Q: What does DFT-r2SCAN give for SrCO3 (P21/m)?
A: The avg. distance from Sr to its 12 NNs is 2.750 Å.

Q: What does r2SCAN+rVV10 give for tetragonal lead(II) oxide?
A: The cell volume per atom is 20 A^3/atom.
Experiment gives it a volume of 19.68 Å³/atom (77 K, diffraction).

Q: What does DFT-r2SCAN give for orthorhombic Ba1 O4 Pb1 Sn1 (Cmcm, orthorhombic)?
A: The reciprocal of the direction-averaged inverse hole effective mass is 1.092 m₀.

Task: estimate the PET-MAD-S 1.6 (machine-learned potential) result for tetragonal Ag1 Au1 Sn1 (I4mm, tetragonal).
Answer: B<sub>0</sub> 79 GPa

Task: estimate the MACE-MPA-0 (machine-learned potential) result for monoclinic Al2 Pt2 Rh1 (C2/m, monoclinic).
Answer: cell volume per atom 15 A^3/atom

Q: What does DFT-PBEsol give for tetragonal Cl2 Cu1 Rb1 (P4/nmm, tetragonal) (remark: doubtful)?
A: The reciprocal of the direction-averaged inverse hole effective mass is 1.955 m₀.

Task: estimate the DFT-PBEsol result for tetragonal Co1 Lu6 Ni4 Rh1 (I4/mmm, tetragonal).
Answer: B<sub>0</sub> 111 GPa

Q: What does SOGGA give for tetragonal Pt1 Ru1 Sc2 (P4/mmm, tetragonal) ((100) plane strained biaxially by +3%, remaining dimensions unchanged)?
A: The strain energy is 32.24 meV per atom and the mean biaxial stress (tension positive) is 10.01 GPa.

Q: What does DFT-HSE06 give for trigonal Al1 Ga5 P6 (P3m1, trigonal)?
A: The calculated direct gap E<sub>g</sub>,dir is 2.266 eV.

Task: estimate the BEEF-vdW result for orthorhombic titanium aluminide (TiAl) (Pnma, orthorhombic).
Answer: mean density of states in a window of roughly ±0.2 eV centred on E<sub>F</sub> 0.637 states/eV per atom and energy relative to the P4/mmm phase 26.94 meV per atom

Task: estimate the DFT-PBEsol result for monoclinic F1 H2 K2 Na1 (Cm, monoclinic) ((001) plane strained biaxially by +2.4%, remaining dimensions unchanged).
Answer: strain energy 3.180 meV per atom and mean biaxial stress (tension positive) 1.102 GPa

Q: What does DFT-PBEsol give for Ba3Sr5Pb16 (Pm)?
A: The ΔH<sub>f</sub> is -0.4 eV atom⁻¹.